1. Al2PSb [No. 160], -4.5% biaxial strain in the (10-10) plane, other dimensions held: HSE06 calculated smallest direct gap 0.979 eV
2. GeSnSTe [C2/m]: HSE06 volume 26 Å³ per atom
3. BaAlSb2O8 [No. 164]: r²SCAN density of states within about 0.4 eV of the Fermi level 0.775 states/eV per atom
4. Y2AuGe [No. 38]: r²SCAN density of states within about 0.2 eV of the Fermi level 0.356 states/eV per atom, mean Fermi velocity 4.088 10⁵ m/s
5. HgNO2 [P21/c], at 6 GPa: HSE06+D3(BJ) calculated band gap 2.4 eV
6. TiGaB [No. 187]: HSE06 calculated band gap 0.0 eV
7. Co4Ni [Immm]: r2SCAN+rVV10 net moment 1.6 μB per atom
8. KRbAl2S4 [No. 6]: PBEsol (remark: without LO-TO splitting) top optical phonon 531 cm⁻¹
9. Cu2CdSnSe3Te [No. 8]: r²SCAN shortest distance from Sn to its first shell of neighbours 2.593 Å, longest distance from Sn to its first shell of neighbours 2.767 Å
10. NbFeNiIn [No. 44]: MS-B86bl density of states within about 0.4 eV of the Fermi level 0.500 states/eV per atom, spin polarisation near the Fermi level 3.97 %, largest spin moment on one atom 1.586 μB
11. NbZrCGe [No. 187]: r2SCAN+SOC volume 15 Å³ per atom
12. Sr6S5 [C2/m]: optB88-vdW (remark: doubtful: it includes the strain energy of another functional's geometry) energy of formation -2.2 eV per atom
13. CdZnSi2SbP3 [No. 1], at 6 GPa: r²SCAN lowest optical phonon at the zone centre (negative if imaginary) 63.78 cm⁻¹
14. D022 VPt3 [I4/mmm], +1% biaxial strain in the (100) plane: HSE06 (remark: without LO-TO splitting) top optical phonon 210 cm⁻¹
15. CsRbTl2Hg2S4 [No. 3], -0.5% biaxial strain in the (001) plane: PET-OMat-S (machine-learned potential) energy relative to the unstrained cell 0.077 meV/atom, mean in-plane stress, positive in tension -0.063 GPa
16. FePt2Ni [No. 123], -0.5% biaxial strain in the (001) plane: PET-OMat-S (machine-learned potential) volume 14 Å³ per atom
17. Ti2Sn3S7Se3 [P3m1], -1.5% uniaxial strain along [11-20]: revPBE0 (remark: doubtful: the cells may differ in a second way, such as a distortion that only some of them made, so their differences needn't come from the stated change) calculated band gap 1.5 eV
18. In3Ga3P5As [No. 156]: PET-OMat-S (machine-learned potential) volume 24 Å³ per atom
19. YScO4 [No. 8], +1% biaxial strain in the (010) plane: r²SCAN volume 12 Å³ per atom
20. Al4As3Bi [Amm2]: r²SCAN (remark: doubtful) mean electron mass 0.15 electron masses
21. Y6BiO12 [No. 148], -1.6% uniaxial strain along [0001]: MACE-MPA-0 (machine-learned potential) lowest optical phonon at the zone centre (negative if imaginary) 108.3 cm⁻¹
22. HfGaAs [P4/nmm]: LDA density of states within about 0.2 eV of the Fermi level 0.544 states/eV per atom
23. Au6As2O6SeS [No. 146], on the lattice of Ag6As2O6SeS: r²SCAN calculated smallest direct gap 1.439 eV
24. In4AlP5 [I-4m2]: r2SCAN+D3(BJ)-ATM calculated smallest direct gap 1.440 eV [experiment: Al0.2In0.8P (P63mc): band gap = 1.8 eV (nanostructure, 300 K, broad cathodoluminescence peak assigned to the shell)]